DFT results

| Compound | Symmetry | Functional | Average volume per atom [Å^3/atom] | experiment |
|---|---|---|---|---|
| AlO<sub>2</sub>H | R3m, no. 160 | r²SCAN+rVV10 | 7.8 | AlO2H (Pnma): volume 7.37 Å³/atom (diffraction) |